Simulation summary

Ge-III (+1.2% uniaxial strain along [110]) was studied in DFT (PBE), where its strain averaged over the two transverse directions equals -0.311 %.

Within PET-MAD-S 1.6 (machine-learned potential), rhombohedral ordered Cd0.2Zn0.8S (space group #160) (+4.5% shear strain between [0001] and [1-100]) is found to have a strain energy E_s of 2.852 meV per atom and a τ of 1.000 GPa.

MgPbF6 (space group P4/mmm) (at 3 GPa) was studied in DFT (r2SCAN), where its mean atomic volume equals 16.9 Å^3/atom. As measured, MgPbF6 (R-3) at ambient pressure has a volume of 13.88 Å³/atom (diffraction).

Sb2SSeTe (space group R3m) was studied in PET-OMAD-S+D3(BJ) (machine-learned potential), where its bulk modulus B equals 40 GPa.

GeSiO4 (space group Ima2) (at 6 GPa) was studied in HSE06@PBE, where its calculated minimum vertical band gap equals 6.045 eV.

monoclinic GaIn2BN4 (space group #8) was studied in HSE06@PBE, where its calculated minimum vertical band gap equals 1.256 eV.

Within DFT (PBE), orthorhombic NbVSe4 (space group #65) (remark: not the ground state) is found to have a density of states within about 0.2 eV of the Fermi energy of 0.779 states/eV per atom, a spin polarization ratio near the Fermi energy of 47.64 % and a largest single-site spin moment (m_max) of 1.362 μB.

Within DFT (PBEsol), Lu4As3P (space group Pm-3m) (remark: without LO-TO splitting) is found to have a highest optical phonon frequency at Γ of 255 cm-1.

Within DFT (PBE), orthorhombic AgTlTe (space group #62) (-0.8% biaxial strain in the (001) plane) is found to have a mean atomic volume of 28.9 Å^3/atom. Experimentally, unstrained AgTlTe (Pnma) has a volume of 27.63 Å³/atom (diffraction).

Within DFT (PBE), monoclinic MgCd2ZnTe4 (space group #8) is found to have a shortest center-to-vertex distance in the Cd coordination polyhedron of 2.842 angstrom and a longest center-to-vertex distance in the Cd coordination polyhedron of 2.863 angstrom.

Within HSE06@PBE, monoclinic Pb7S6Se (space group #12) is found to have a calculated E_g of 0.78 eV.

hexagonal CsTiCl3 (space group #194) (-0.5% biaxial strain in the (0001) plane) was studied in DFT (PBE), where its ε_zz (z normal to the (0001) plane) equals 0.191 %.

orthorhombic ZrTi2VSi4 (space group #25) was studied in BLYP (remark: doubtful: it includes the strain energy of another functional's geometry), where its formation energy per atom equals -0.21 eV per atom.

Within DFT (PBE), rhombohedral InAlS3 (space group #161) is found to have a m_e* of 0.13 m_0.

tetragonal CdZnTiSe4 (space group #82) (+3% biaxial strain in the (001) plane) was studied in GLLB-SC, where its reciprocal of the direction-averaged inverse hole effective mass equals 1.249 m_0.

Within GLLB-SC, monoclinic SnGe3S2Se2 (space group #6) is found to have a m_e* of 0.25 m_0.